{"compound": "tetragonal Hf4PtPd", "space_group": "P4/mmm", "system": "+1.2% uniaxial strain along [001]", "method": "r²SCAN+SOC", "mean atomic volume [Å^3/atom]": 19.3}
{"compound": "tetragonal In5PAs4", "space_group": "I-4m2", "system": "+2.4% biaxial strain in the (001) plane", "method": "HSE06", "calculated E_g^dir [eV]": 0.235}
{"compound": "tetragonal Sr2ZnTe2F2", "space_group": "P-4m2", "system": "+3.6% biaxial strain in the (100) plane", "method": "r²SCAN+D3(BJ)", "⟨ε_∞⟩": 5.132, "directionally averaged long-wavelength refractive index": 2.265}
{"compound": "EuC2", "space_group": "I4/mmm", "system": "+2% biaxial strain in the (001) plane", "method": "r2SCAN", "mean atomic volume [Å^3/atom]": 17.4, "expt.": "unstrained EuC2 (C2/c): volume = 18.70 Å³/atom (298 K, diffraction)"}
{"compound": "trigonal Ti2Sn3S10", "space_group": "P-3m1", "system": "on the lattice of Hf2Sn3S10", "method": "optB88-vdW", "calculated E_g^dir [eV]": 0.596}
{"compound": "rhombohedral tetraindium tritelluride", "space_group": "R-3m", "method": "HSE06", "mean atomic volume [Å^3/atom]": 30.5, "expt.": "In4Te3 (Pnnm): volume = 31.62 Å³/atom (diffraction)"}
{"compound": "tetragonal Ca2InGaN2", "space_group": "P4mm", "method": "LDA", "mean atomic volume [Å^3/atom]": 16.2}
{"compound": "rhombohedral PbBrI", "space_group": "R-3m", "system": "at 3 GPa", "method": "LDA", "mean atomic volume [Å^3/atom]": 32.1}
{"compound": "hexagonal ScCuSi", "space_group": "P63/mmc", "system": "+0.8% biaxial strain in the (0001) plane", "method": "r2SCAN", "mean atomic volume [Å^3/atom]": 16.0}
{"compound": "monoclinic VCrTi2Ta2C6", "space_group": "C2", "method": "PET-OMat-S (machine-learned potential)", "E_form [eV per atom]": -0.56}
{"compound": "tetragonal Y2AgCu3", "space_group": "P4mm", "method": "PET-OMat-S (machine-learned potential)", "E_form [eV per atom]": -0.21}
{"compound": "tetragonal YMn2Ga2C", "space_group": "P4/mmm", "method": "OFR2", "remark": "doubtful: it includes the strain energy of another functional's geometry", "E_form [eV per atom]": -0.43}